{"formula": "rocksalt LaTe", "case": "under biaxial strain of -3% in the (111) plane", "measured": "unstrained LaTe (NaCl type, Fm-3m): resistivity = 50 μΩ cm", "xc": "r²SCAN", "bulk resistivity at room temperature [micro-ohm cm]": 25.1}
{"formula": "AlB2-type ZrB2", "sg": "P6/mmm", "case": "+1.6% uniaxial strain along [11-20]", "measured": "unstrained ZrB2 (P6/mmm): volume = 10.18 Å³/atom (diffraction)", "xc": "GGA-PBEsol", "average volume per atom [Å³/atom]": 10.2}
{"formula": "Al₂TaTi", "sg": "I4/mmm, #139", "xc": "PET-OMAD-S (machine-learned potential)", "C44 [GPa]": 122.2, "Poisson's ratio from the Hill-averaged bulk and shear moduli": 0.267}
{"formula": "CaF2-type NiSi₂", "case": "-1.5% uniaxial deformation along [001]", "xc": "vdW-DF", "calculated E_gap [eV]": 0.00}
{"formula": "BeS₂Zn", "sg": "P3m1, #156", "case": "under biaxial strain of -3% in the (0001) plane", "xc": "PET-MAD-S 1.6 (machine-learned potential)", "average volume per atom [Å³/atom]": 16.2}
{"formula": "Al₂GaN₃", "sg": "P-3m1, #164", "xc": "GGA-PBEsol", "average volume per atom [Å³/atom]": 8.7}
{"formula": "CaMg3O4", "sg": "Pm-3m", "xc": "r²SCAN", "average volume per atom [Å³/atom]": 10.6}
{"formula": "HfVNbN3", "sg": "I4mm", "xc": "GGA-PBEsol", "lowest optical phonon frequency at Γ (imaginary shown as negative) [cm^-1]": 100.9}
{"formula": "ordered Ta₀.₅Nb₀.₅", "sg": "Pm-3m, #221", "xc": "GGA-PBEsol", "C44 [GPa]": 46.99, "intraband plasma frequency ωp (isotropic average) [eV]": 9.200, "orientationally averaged ρλ figure of merit [10⁻¹⁶ Ω m²]": 3.971, "Poisson's ratio from the Hill-averaged bulk and shear moduli": 0.378, "aggregate compressional wave velocity VP [km s⁻¹]": 4.516, "shear sound speed (polycrystalline) [km s⁻¹]": 1.997}
{"formula": "CaZn₅", "sg": "P6/mmm, #191", "case": "using the CaPd₅ cell parameters", "xc": "GGA-PBEsol", "average nearest-neighbor distance [Å]": 2.708, "d_avg (Zn site to first-shell neighbours) [Å]": 2.653}
{"formula": "BaMg2Bi2", "sg": "P-3m1", "xc": "LDA", "calculated Eg^dir [eV]": 0.673}
{"formula": "hexagonal-diamond Ge", "sg": "P6₃/mmc, #194", "measured": "highest zone-centre phonon = 299 cm⁻¹ (4-layer polytype, powder, Raman)", "xc": "GGA-PBEsol", "remark": "without LO-TO splitting", "highest optical phonon frequency at Γ [cm^-1]": 284}
{"formula": "AgO₂Y", "sg": "P6₃/mmc, #194", "xc": "HSE", "calculated E_gap [eV]": 3.71}
{"formula": "HfZrMo2N4", "sg": "P4/mmm", "case": "on the lattice of HfZrTi2N4", "xc": "HSEsol", "calculated E_gap [eV]": 0.00}
{"formula": "Pd", "sg": "Fm-3m", "measured": "C44 = 71.6 GPa (single crystal, 298 K), plasma energy = 5.67 eV (from infrared Drude fit, optical), Poisson's ratio = 0.393 (polycrystal, static optical interferometry), longitudinal speed of sound = 4540 m/s, or 4.54 km/s (fcc, 293 K), transverse speed of sound = 1900 m/s, or 1.9 km/s (fcc)", "xc": "BLYP", "C44 [GPa]": 42.10, "intraband plasma frequency ωp (isotropic average) [eV]": 6.562, "orientationally averaged ρλ figure of merit [10⁻¹⁶ Ω m²]": 4.742, "Poisson's ratio from the Hill-averaged bulk and shear moduli": 0.403, "aggregate compressional wave velocity VP [km s⁻¹]": 3.976, "shear sound speed (polycrystalline) [km s⁻¹]": 1.600}
{"formula": "Pb₂S₂SeSn", "sg": "I4/mmm, #139", "xc": "LDA", "remark": "doubtful: it includes the strain energy of another functional's geometry", "formation energy from the elements [eV per atom]": -0.55}